DFT results

According to rVV10, Hf2SnV2Se10 (space group P-3m1, No. 164) has a volume of 24.2 Å³ per atom.

According to PBEsol, Pb4Cd2TeSSe4 (space group C2, No. 5) has a volume of 26.8 Å³ per atom.

According to revPBE0, SrAu2GeO4 (space group I222) (-2% uniaxial strain along [010]) has a theoretical smallest direct gap of 2.842 eV.

At the HSEsol level, BaSrTi2O6 (space group Cm) shows a theoretical smallest direct gap of 3.667 eV. Experiment gives BaSrTi2O6 (alloy, Pm-3m) a smallest direct gap of 3.96 eV (film, optical transmittance).

According to HSE06, La3Pt2AuIn3 (space group P-62m, No. 189) has a lowest optical phonon at the zone centre (negative if imaginary) of 65.02 cm⁻¹.

According to LDA, zinc metastannate (space group R32, No. 155) has a volume of 11.2 Å³ per atom.

At the HSE06 level, BaSn6 (space group Cmcm, No. 63) shows a formation energy of -0.20 eV per atom.

According to LAK, K4Au2PBi (space group Amm2, No. 38) (-2% [100] uniaxial strain) (remark: doubtful) has a hole mass (harmonic mean over directions) of 1.287 m_e.